First-principles data

DFT-PBEsol run on LiBeP [R-3m] finished: polarization-averaged long-wavelength refractive index = 2.798, double refraction (n_e − n_o) = -0.095
rVV10 run on ScSeF [C2/m, no. 12], on the lattice of InSeF (remark: without LO-TO splitting) finished: highest Γ-point phonon frequency = 394 cm^-1
DFT-PBEsol run on Cu3Au-type MnNi3 (remark: without LO-TO splitting) finished: highest Γ-point phonon frequency = 300 cm^-1
DFT-HSE06 run on La2Ag [P4/mmm, no. 123] finished: atomic volume = 31.9 Å^3/atom
B3LYP run on CdI2-type silicon disulfide, +0.75% uniaxial strain along [11-20] finished: calculated minimum direct energy gap = 3.413 eV
r2SCAN+rVV10 run on Ni2Cu2Al [I4/mmm] finished: atomic volume = 11.2 Å^3/atom
DFT-PBEsol run on Hg2Cd2SSe3 [P3m1, no. 156] finished: wavenumber of the lowest-lying optical phonon at the Brillouin zone centre (negative if imaginary) = 19.38 cm^-1
DFT-r2SCAN run on Sc2GeS [I-42d] finished: ρ_calc = 3.040 g cm⁻³, avg. NN distance r_NN = 2.575 Å, unit-cell edge length a = 5.876 Å, c-axis lattice parameter = 12.31 Å, Sc-site bond length averaged over the 4 nearest neighbours = 2.586 Å
GFN1-xTB (tight binding) run on WSSe [P-3m1, no. 164], -2.4% biaxial strain in the (0001) plane (remark: doubtful: it relaxed to a cell whose proportions differ from the given one's by over 8%) finished: atomic volume = 17.2 Å^3/atom
DFT-PBEsol run on scheelite calcium tungstate finished: atomic volume = 12.8 Å^3/atom; vs experiment: volume 13.04 Å³/atom (298 K, diffraction)
MS-B86bl run on MgScGe2 [P4/mmm] (remark: doubtful) finished: average band velocity magnitude at E_F = 7.053 10⁵ m/s
PET-OMAD-S (machine-learned potential) run on WRhPt [Imm2] (remark: without LO-TO splitting) finished: highest Γ-point phonon frequency = 217 cm^-1
rVV10 run on PtSnHfSe6 [R3, no. 146], -2.4% biaxial strain in the (0001) plane (remark: without LO-TO splitting) finished: highest Γ-point phonon frequency = 218 cm^-1
DFT-HSE06 run on Pd4AuSn [C2/m], +1.5% uniaxial strain along [001], other dimensions held finished: wavenumber of the lowest-lying optical phonon at the Brillouin zone centre (negative if imaginary) = 90.57 cm^-1
DFT-r2SCAN run on CuMoO4-III [P-1], -1.5% biaxial strain in the (010) plane (remark: not the ground state; doubtful: two programs disagree under PBEsol) finished: magnetic moment = 0.17 μB per atom
DFT-PBEsol run on CoCs2S2F [P-3m1, no. 164] finished: average electron effective mass = 0.93 m_0
vdW-DF-cx run on L10 iron platinum finished: atomic volume = 13.6 Å^3/atom; vs experiment: volume 13.70 Å³/atom (diffraction)
rVV10 run on Ga2PtRuTi2 [P-6m2, no. 187] finished: formation energy per atom = -0.60 eV/atom
PET-OMat-S (machine-learned potential) run on RuLa2Ca2 [P4/mmm, no. 123] finished: wavenumber of the lowest-lying optical phonon at the Brillouin zone centre (negative if imaginary) = -41.74 cm^-1
r2SCAN+D3(BJ) run on Ga2Al3InN6 [Cm, no. 8] finished: ⟨ε_∞⟩ = 4.988, polarization-averaged long-wavelength refractive index = 2.233
HISS run on lead dioxide [Pnnm, no. 58], at 1.5 GPa finished: calculated minimum direct energy gap = 1.670 eV
SCAN+rVV10 run on AgSbSn2 [P4/mmm, no. 123] finished: atomic volume = 24.0 Å^3/atom
DFT-PBEsol run on CsHHfF6 [P1, no. 1] (remark: doubtful) finished: atomic volume = 19.1 Å^3/atom
LDA (VWN) run on r-boron nitride, -2% uniaxial strain along [11-20] finished: calculated E_gap = 3.86 eV; vs experiment: unstrained BN (3-layer polytype, R3m): optical gap 5.95 eV (8 K, micro-photoluminescence)
HISS+SOC run on Cd4SeTe3 [I-42m, no. 121] finished: calculated E_gap = 1.54 eV
PET-OMat-S (machine-learned potential) run on Zn3LaMg2 [P6/mmm, no. 191] finished: compression modulus = 53 GPa
DFT-PBEsol run on AlAcLi2Se3S [Cm, no. 8] finished: atomic volume = 22.5 Å^3/atom
MACE-MPA-0+D3(BJ) (machine-learned potential) run on CSe2 [Pa-3] finished: atomic volume = 29.4 Å^3/atom
DFT-PBEsol run on AlCuPt2 [P4/mmm, no. 123] finished: atomic volume = 13.6 Å^3/atom
SCAN+rVV10 run on AlMoNb2 [P42/mmc, no. 131], on the lattice of V2MoAl finished: N(E) within ~0.2 eV of E_F = 0.912 states/eV per atom
DFT-HSE06 run on BiAgF4 [I41/amd, no. 141] finished: calculated minimum direct energy gap = 5.011 eV
PET-MAD-S 1.6 (machine-learned potential) run on cesium hexachloroniobate(V) [R-3, no. 148], at 2 GPa finished: atomic volume = 26.4 Å^3/atom